RPBE run on I-Cu₂WS₄ [I-42m, tetragonal], compare: mixture finished: V0 (RPBE) = 30.44 Å3/atom, formation energy computed using the RPBE functional = -0.476 eV/atom
RPBE run on BaMg₂Sb₂ [I4/mmm, tetragonal], compare: structure finished: V0 (RPBE) = 32.33 Å3/atom, formation energy computed using the RPBE functional = -0.749 eV/atom; vs measured: BaMg2Sb2 (P-3m1): volume 31.92 Å³/atom (diffraction)
RPBE run on V₂Ni₃Si [R-3m, rhombohedral], compare: mixture finished: V0 (RPBE) = 12.23 Å3/atom, formation energy computed using the RPBE functional = -0.363 eV/atom, highest RPBE on-site magnetic moment = 1.23 μ_B
RPBE run on Sc₂Hf₅O₁₃ [P1, triclinic], compare: mixture finished: V0 (RPBE) = 11.82 Å3/atom, formation energy computed using the RPBE functional = -3.252 eV/atom
RPBE run on Fe2TiGa [Fm-3m], compare: mixture finished: V0 (RPBE) = 12.70 Å3/atom, formation energy computed using the RPBE functional = -0.309 eV/atom, highest RPBE on-site magnetic moment = 0.66 μ_B; vs measured: volume 12.54 Å³/atom (diffraction)
RPBE run on ThPtGe [P6₃mc, hexagonal], compare: mixture finished: V0 (RPBE) = 22.38 Å3/atom, formation energy computed using the RPBE functional = -1.092 eV/atom
RPBE run on Hf₅Si₃ [P6₃/mcm, hexagonal], compare: mixture finished: V0 (RPBE) = 18.94 Å3/atom, formation energy computed using the RPBE functional = -0.714 eV/atom; vs measured: formation enthalpy -559 kJ/mol (298 K)
RPBE run on NiBO3 [R-3], compare: mixture finished: V0 (RPBE) = 8.81 Å3/atom, formation energy computed using the RPBE functional = -1.335 eV/atom, highest RPBE on-site magnetic moment = 1.41 μ_B
RPBE run on Gd(OH)₃ [P2₁, monoclinic], compare: structure finished: V0 (RPBE) = 11.04 Å3/atom, formation energy computed using the RPBE functional = -1.753 eV/atom, highest RPBE on-site magnetic moment = 6.84 μ_B; vs measured: Gd(OH)3 (P63/m): volume 9.00 Å³/atom (diffraction)
RPBE run on Ca₂SiB₇ [Pmc2₁, orthorhombic], compare: mixture finished: V0 (RPBE) = 11.89 Å3/atom, formation energy computed using the RPBE functional = -0.381 eV/atom
RPBE run on Rb3Sc2CrO6 [C2/m], compare: mixture finished: V0 (RPBE) = 14.99 Å3/atom, formation energy computed using the RPBE functional = -2.110 eV/atom, highest RPBE on-site magnetic moment = 2.52 μ_B
RPBE run on Y₂Th₅O₁₃ [P1, triclinic], compare: mixture finished: V0 (RPBE) = 15.48 Å3/atom, formation energy computed using the RPBE functional = -3.576 eV/atom
RPBE run on Th₇Ni₃As₁₄ [Imm2, orthorhombic], compare: mixture finished: V0 (RPBE) = 22.52 Å3/atom, formation energy computed using the RPBE functional = -0.914 eV/atom
RPBE run on Pb₂MoO₅ [C2/m, monoclinic], compare: mixture finished: V0 (RPBE) = 20.07 Å3/atom, formation energy computed using the RPBE functional = -1.603 eV/atom; vs measured: volume 16.98 Å³/atom (diffraction), formation enthalpy -1274 kJ/mol, or -1.651 eV/atom (298.15 K, solution calorimetry)
RPBE run on Cs₂ThBr₆ [Fm-3m, cubic], compare: mixture finished: V0 (RPBE) = 50.32 Å3/atom, formation energy computed using the RPBE functional = -1.880 eV/atom
RPBE run on CrB-type YSi [Cmcm], compare: elements finished: V0 (RPBE) = 22.17 Å3/atom, formation energy computed using the RPBE functional = -0.830 eV/atom; vs measured: formation enthalpy -135 kJ/mol (298 K)